DFT results

We ran DFT-r2SCAN on CaPtO3 (Cmcm) and found that its volume is 11.4 Å³/atom. Measurements on it find a volume of 11.40 Å³/atom (diffraction).
When La2Co2Ag (Cmmm) is calculated with DFT-r2SCAN, the volume is 22.7 Å³/atom.